{"formula": "33R-SiC", "case": "under biaxial strain of -1% in the (112̄0) plane", "measured": "unstrained SiC (33R, R3m): band gap = 3.0 eV", "xc": "HSE06", "calculated band gap [eV]": 2.77}
{"formula": "MgYGaGe2", "sg": "P3m1", "xc": "HSE06", "calculated band gap [eV]": 0.00}
{"formula": "H₂Sb₂ZrO₆", "sg": "#164", "xc": "HSE06+D3", "calculated band gap [eV]": 4.90}
{"formula": "α-Ga₂O₃", "measured": "band gap = 5.1 eV (α, corundum)", "xc": "GGA-PBEsol", "calculated band gap [eV]": 2.70}
{"formula": "SnGe₅N₈", "sg": "#216", "case": "under biaxial strain of -0.8% in the (001) plane", "xc": "HISS", "calculated band gap [eV]": 3.96}
{"formula": "Hf₃TaCN₃", "sg": "#25", "xc": "HISS", "calculated band gap [eV]": 0.00}
{"formula": "SrCaCl₄", "sg": "#129", "case": "superlattice, 2/2 stacking", "xc": "HSE06", "calculated band gap [eV]": 6.49}
{"formula": "Ti₂VMoN₂", "sg": "#44", "xc": "LDA", "calculated band gap [eV]": 0.00}
{"formula": "SrCa2PbSe4", "sg": "P2/m", "xc": "evGW@r2SCAN", "calculated band gap [eV]": 3.48}
{"formula": "WC-type NbN", "sg": "P-6m2", "measured": "NbN (δ, cubic, Fm-3m): band gap = 0 eV (a metal, no gap)", "xc": "MN12-SX", "calculated band gap [eV]": 0.00}
{"formula": "Mg₂CdHgSe₄", "sg": "#6", "case": "+1.5% (100) biaxial strain, out-of-plane dimension fixed", "xc": "r²SCAN", "calculated band gap [eV]": 1.23}
{"formula": "NbSe₂H", "sg": "#160", "xc": "HSE06+D3(BJ)", "calculated band gap [eV]": 1.67}
{"formula": "GaAl₃P₃As", "sg": "#38", "xc": "HSE06", "calculated band gap [eV]": 1.92}
{"formula": "NaAgIn2S4", "sg": "I-4", "xc": "PBEsol+D3", "calculated band gap [eV]": 1.17}
{"formula": "NaBiZr₂O₆", "sg": "#146", "xc": "HSE03+SOC", "calculated band gap [eV]": 4.09}
{"formula": "SrMgO2", "sg": "I41/amd", "xc": "evGW0@PBEsol", "calculated band gap [eV]": 5.41}
{"formula": "ScNbO₄", "sg": "#30", "case": "with the lattice vectors of AlNbO₄", "measured": "ScNbO4 (P2/c): optical gap = 4.8 eV (from a fit with excitons, not a Tauc plot, at room temperature, by diffuse reflectance, on a powder)", "xc": "TASK", "calculated band gap [eV]": 4.07}
{"formula": "Cs₂CdS₂", "sg": "#72", "case": "+1.6% (010) biaxial strain, out-of-plane dimension fixed", "xc": "r2SCAN50", "calculated band gap [eV]": 5.56}
{"formula": "MgCd₂SbClI₂", "sg": "#6", "xc": "HSE06", "calculated band gap [eV]": 1.39}
{"formula": "TaPt2Ag", "sg": "P4/mmm", "case": "on the lattice of HfPt2Ag", "xc": "HSE06", "calculated band gap [eV]": 0.00}
{"formula": "BaNiGe", "sg": "#129", "case": "with the lattice vectors of CaNiGe", "xc": "r²SCAN", "calculated band gap [eV]": 0.00}
{"formula": "Ni₄Mg₂In₅Sn", "sg": "#111", "xc": "SOGGA", "calculated band gap [eV]": 0.00}
{"formula": "Ag₂ScInS₄", "sg": "#82", "xc": "AM05", "calculated band gap [eV]": 1.54}
{"formula": "RuCuGa₂", "sg": "#123", "case": "with the lattice vectors of RuIrGa₂", "xc": "HSE06", "calculated band gap [eV]": 0.00}